Calculated properties

r2SCAN + spin-orbit coupling run on Co8Pt3 [C2/m] finished: magnetic anisotropy constant = 1.96 MJ/m³, magnetic anisotropy energy = 0.21 meV per magnetic atom, magnetic anisotropy field = 3.5 T, magnetic hardness parameter = 1.10, bound on the energy product = 403 kJ/m³
r2SCAN + spin-orbit coupling run on thallium indium disulfide-III, p-type transport (remark: The undoped crystal's own electrons and holes change the coefficient by 10 μV/K or more up to 10¹⁸ per cm³ at 600 K and up to 10¹⁹ at 900 K, and the second set's often at heavier doping and lower temperature too. Those values hang on the gap, and on giving electrons and holes the same relaxation time. r2SCAN usually makes a gap too narrow. HSE06 gives these bands a gap of 0.82 eV) finished: Seebeck coefficient at 900 K (doping 1e+18 per cm³) = 24 μV/K, Seebeck coefficient at 900 K (doping 1e+21 per cm³) = 90 μV/K
r2SCAN with HSE06 band edges run on MgScGaO4 [Imma], antisite Mg on the Sc sublattice (Mg(Sc)), defect formation energy minimized over growth conditions (remark: further charges may be stable) finished: formation energy with Fermi level at valence band top (charge 0) = 1.20 eV
r²SCAN run on VRhPt [C2/m] finished: Curie Weiss temperature = -26 K
r²SCAN run on SrAu4As2 [P42/mnm], gold-197 Mössbauer spectra finished: quadrupole splitting (Au) = -0.94 mm/s, field gradient Vzz (Au) = -8.58 ×10²¹ V/m², field gradient's asymmetry (Au) = 0.45
r²SCAN run on Ca3Pu2ZrN6 [C2/m] finished: other spins edge below the valence band top = 1.17 eV, other spins edge above the conduction band bottom = 0.29 eV
r²SCAN run on CuIn2SeS3 [P1] finished: rms displacement along one axis at 0 K (Cu) = 0.053 Å, rms displacement along one axis at 0 K (In) = 0.044 Å, rms displacement along one axis at 0 K (Se) = 0.047 Å, rms displacement along one axis at 0 K (S) = 0.056 Å
r²SCAN run on Ca2HgF6 [Immm] finished: quadrupole coupling size (Hg) = 9.04 MHz, highest NQR line (Hg) = 4.68 MHz
HSE06 + spin-orbit coupling run on BaYCuTeSe2 [Cmcm] finished: undoped Seebeck coefficient (600 K) = 24 μV/K
r2SCAN+U run on Ni2MnTi3(PO4)6 [R3] finished: rms displacement along one axis at 298 K (Ni) = 0.081 Å, rms displacement along one axis at 298 K (Mn) = 0.081 Å, rms displacement along one axis at 298 K (Ti) = 0.066 Å, rms displacement along one axis at 298 K (P) = 0.067 Å, rms displacement along one axis at 298 K (O) = 0.096 Å
r²SCAN run on La2IrAuZn4 [Amm2], iridium-193 Mössbauer spectra finished: quadrupole splitting (Ir) = 5.92 mm/s, field gradient Vzz (Ir) = 37.9 ×10²¹ V/m², field gradient's asymmetry (Ir) = 0.28
r2SCAN with HSE06's opening run on SiO2(amorphous)/HfO2(largely crystalline) with a layer of BeO_x (remark: a learned potential made the glass) finished: theoretical slab gap = 4.925 eV
r²SCAN run on BaAu2Si [I-42d] finished: quadrupole coupling size (Au) = 576 MHz, highest NQR line (Au) = 305 MHz
r²SCAN run on Sc10Ga3Ge3 [P-62m] finished: Curie Weiss temperature = 33 K
r2SCAN + spin-orbit coupling run on MnTaTe4 [P2/m] finished: magnetic anisotropy constant = 0.54 MJ/m³, magnetic anisotropy energy = 0.56 meV per magnetic atom, magnetic anisotropy field = 4.8 T, magnetic hardness parameter = 2.93, bound on the energy product = 16 kJ/m³
G₀W₀@PBE run on half-Heusler DyNiSb, geometry: r2SCAN (remark: 4f levels left out) finished: theoretical band gap = 0.42 eV; vs observed: band gap 0.13 eV (quoted experiment)
r²SCAN run on defect chalcopyrite HgAl2Se4 finished: field gradient Vzz (Hg) = 6.11 ×10²¹ V/m², field gradient's asymmetry (Hg) = 0.00, quadrupole coupling size (Hg) = 57.2 MHz, highest NQR line (Hg) = 28.6 MHz
r2SCAN+rVV10 run on ordered Hg0.25Cd0.75S [Pmn21] finished: rms displacement along one axis at 298 K (Hg) = 0.171 Å, rms displacement along one axis at 298 K (Cd) = 0.142 Å, rms displacement along one axis at 298 K (S) = 0.127 Å
r2SCAN+rVV10 shifted to the HSE06 gap run on FeAt2 [Ibam] finished: direct absorption at 589 nm = 24 per μm
HSE06 + spin-orbit coupling run on La2CoAlO6 [R-3], p-type transport finished: Seebeck coefficient at 300 K (doping 1e+18 per cm³) = 792 μV/K, Seebeck coefficient at 300 K (doping 1e+19 per cm³) = 593 μV/K, Seebeck coefficient at 300 K (doping 1e+20 per cm³) = 396 μV/K, Seebeck coefficient at 300 K (doping 1e+21 per cm³) = 203 μV/K
r²SCAN run on Hf3Ir2Zn [P4/mmm] finished: field gradient Vzz (Ir) = -9.59 ×10²¹ V/m², field gradient's asymmetry (Ir) = 0.00, quadrupole coupling size (Ir) = 189 MHz, highest NQR line (Ir) = 94.6 MHz
r²SCAN run on YHg2 [P6/mmm] finished: field gradient Vzz (Hg) = 32.9 ×10²¹ V/m², field gradient's asymmetry (Hg) = 0.00, quadrupole coupling size (Hg) = 308 MHz, highest NQR line (Hg) = 154 MHz
r2SCAN+rVV10 run on PdS2 on BiTeI finished: interface dipole = 0.049 eV
DD-RSH-CAM run on Cu3PSe2S2 [Pmn21], Ni-on-Cu substitution (Ni(Cu)), 4b site (0.25, 0.34, 0.46) finished: transition level above valence band (+1/0) = 1.23 eV, transition level below conduction band (+1/0) = 0.53 eV